Calculated properties

## ordered Sr0.5Ca0.5ZrAl4 [Cm], neutral antisite Al on the Zr sublattice (next to 12 Al, 1 Sr and 3 Zr), supercell of 36 atoms
r²SCAN+SOC results
density of states within about 0.4 eV of the Fermi level: 0.433 states/eV per atom

## hcp Y [P63/mmc], (10-10) surface, 9.3 Å film
PBEsol results
surface energy: 1.08 J/m²

## CuNi [Pm-3m]
optB88-vdW results
net magnetic moment: 0.08 μB per atom

## AlMnCrSb [P2_1]
optB88-vdW results
net magnetic moment: 0.80 μB per atom

## ordered Si0.5Ge0.5 [P3m1]
r²SCAN results
theoretical widest gap near the Fermi level: 0.524 eV
theoretical gap between filled and empty levels: 0.524 eV
lab value: Si0.5Ge0.5 (alloy, amorphous): optical gap 1.45 eV (film, hydrogenated a-Si,Ge:H, about 50 at.% Ge, glow discharge, Tauc plot)

## Pd6GeSi2 [P3], neutral Si-on-Pd antisite (11-fold site), 27-atom cell, from the pure elements
r²SCAN+rVV10 results
remark: doubtful: it includes the strain energy of another functional's geometry
formation energy: 2.23 eV

## B20 AlPt, (001) surface plane, thickness t = 4.9 Å
r²SCAN results
density of states within about 0.2 eV of the Fermi level: 0.491 states/eV per atom

## berndtite (stannic sulfide) [P-3m1]
PBE+D3(BJ) results
volume: 22.4 Å³ per atom

## Al2Cu3 [C2/m], (001) surface plane, thickness t = 8.5 Å
PBE results
work function: 4.24 eV

## CdZn2Hg3S3Se3 [P31m], (10-10) surface plane, thickness t = 18.5 Å
MACE-MPA-0 (machine-learned potential) results
surface energy: 0.18 J/m²

## theta-aluminium oxide [C2/m], (100) surface plane, thickness t = 17.4 Å
rev-vdW-DF2 results
ionization potential: 7.01 eV

## Sr2F3Cl [R3m], (11-20) surface plane, thickness t = 6.3 Å
PBEsol+D3(BJ) results
electron affinity: 0.45 eV

## Au3CuIn2 [P4mm]
PBEsol results
bulk modulus: 114 GPa

## titanium(III) nitride (TiN), C dopant on a N site, 1-in-16 replacement
PBE+D2 results
density of states within about 0.4 eV of the Fermi level: 0.393 states/eV per atom

## CuNi2Te4 [Fd-3m]
LAK results
theoretical band gap: 0.00 eV

## ReSTe [F-43m]
PBE results
volume: 21.9 Å³ per atom
lab value: volume 21.11 Å³/atom (296 K, diffraction)

## YLaTe6, neutral Te vacancy (next to 4 Te and 2 Y) in a sheet, 32-atom host supercell, chemical potentials taken from the elemental phases
SevenNet-0 (machine-learned potential) results
formation energy: 0.31 eV

## WMoO6 [Pmma]
PBEsol results
lattice constant a: 7.496 Å
lattice constant b: 3.768 Å
lattice constant c: 7.897 Å
density: 5.595 g/cm³
mean distance to the nearest neighbour: 1.819 Å
mean distance from Mo to its 5 nearest neighbours: 1.861 Å

## Pb6S3Se2Te [C2/m], (100) surface plane, thickness t = 19.2 Å
PBE results
ionization potential: 4.25 eV

## ordered Ga0.375Al0.625Sb0.25As0.75 [Cm]
PET-OMat-S+D3(BJ) (machine-learned potential) results
shear modulus (Hill average): 36.69 GPa
Young's modulus (Hill average): 92.70 GPa
highest zone-centre vibration of the computed cell: 366.4 cm⁻¹
energy of mixing from Ga3Al5Sb8 and Ga3Al5As8 in the Cm structure: 13.43 meV/atom
Poisson's ratio (Hill average): 0.263
Vickers hardness (empirical estimate): 5.541 GPa

## AuNi3Sn4 [P2/m]
PBEsol results
lattice constant a: 5.129 Å
lattice constant b: 4.000 Å
lattice constant c: 7.026 Å
density: 9.770 g/cm³
mean distance to the nearest neighbour: 2.550 Å
β of the conventional cell: 90.83 °

## ordered In0.5Al0.5P0.5Sb0.5 [P3m1], (11-20) surface plane, thickness t = 4.3 Å
PET-OMAD-S (machine-learned potential) results
surface energy: 0.41 J/m²

## HgPdMgLi [F-43m], (110) surface plane, thickness t = 9.2 Å
PBE results
work function: 4.01 eV

## Zn2NbZr [Amm2], (010) surface plane, thickness t = 9.5 Å
PBE results
mean distance to the nearest neighbour: 2.639 Å
distance between the film's outermost nuclei: 7.898 Å
shortest distance between two atoms: 2.467 Å

## zinc metasilicate (ZnSiO3) [Imm2], neutral Si vacancy (site 2 of 2), supercell of 30 atoms
PBEsol results
mean outward shift of the defect site's first shell of neighbours: 0.220 Å
largest shift of a host atom: 0.976 Å

## ordered AlP0.75As0.25 [Cm], (010) surface plane, thickness t = 7.8 Å
PET-OMat-S (machine-learned potential) results
surface energy: 0.82 J/m²

## rock-salt SnTe [Fm-3m]
PBE results
volume: 33.4 Å³ per atom
lab value: volume 31.45 Å³/atom (diffraction)

## iron palladium (FePd) [P-6m2], (11-20) surface plane, thickness t = 8.2 Å
MACE-MPA-0 (machine-learned potential) results
surface energy: 1.66 J/m²

## TaMoW2N4 [P3m1], (11-20) surface plane, thickness t = 7.2 Å
r²SCAN results
work function: 4.38 eV

## NiPd2IrGe2 [P-4m2], (001) surface plane, thickness t = 6.4 Å
r²SCAN+rVV10 results
remark: doubtful: it includes the strain energy of another functional's geometry
surface energy: 1.62 J/m²

## Pd4Si3Ge [Pm]
PBE results
density of states within about 0.4 eV of the Fermi level: 0.263 states/eV per atom

## ordered In0.2Ga0.8As0.8Sb0.2 [R3m], (11-20) surface plane, thickness t = 6.2 Å
HSEsol results
theoretical band gap: 0.70 eV